Within r²SCAN+rVV10, Be3CrO5H in P-3m1 is found to have an atomic volume of 7.4 A^3/atom.
Within r²SCAN, Lu2PtSi (lutetium platinum silicide) in Amm2, no. 38 is found to have an atomic volume of 20.7 A^3/atom.
the Lu-Cd-Ga compound LuCdGa in P63mc, no. 186 was studied in r²SCAN, where its atomic volume equals 21.2 A^3/atom.
Within GGA-PBE, ScMoF6 (scandium molybdenum fluoride) in P4/mmm, no. 123 is found to have an atomic volume of 17.0 A^3/atom.
Within GGA-PBE, umangite (Cu3Se2) is found to have an atomic volume of 17.9 A^3/atom. In experiments on Cu3Se2 (P-421m), the volume is 17.54 Å³/atom (diffraction).
Li2EuSe2 (lithium europium selenide) in P-3m1, no. 164 was studied in r²SCAN+rVV10, where its atomic volume equals 22.1 A^3/atom.
NiV2S4 in Fd-3m was studied in GGA-PBEsol, where its atomic volume equals 15.3 A^3/atom.
Cs2ScF5 (cesium scandium fluoride) in P4/mmm, no. 123 was studied in r²SCAN, where its atomic volume equals 23.0 A^3/atom.
Within r²SCAN, Li2AuSb (lithium gold antimonide) in F-43m, no. 216 is found to have an atomic volume of 17.6 A^3/atom. Experimentally, it has a volume of 16.71 Å³/atom (diffraction).
NaLiCO3 in P-62m, no. 189 was studied in r²SCAN, where its atomic volume equals 11.0 A^3/atom. Experiment gives NaLiCO3 (P1) a volume of 10.78 Å³/atom (295 K, diffraction).
Within GGA-PBE, PbTiB2O6 in Pmn21 is found to have an atomic volume of 12.8 A^3/atom.
CrTi2MoO8 (chromium titanium molybdenum oxide) in Imm2, no. 44 was studied in GGA-PBE, where its atomic volume equals 10.7 A^3/atom.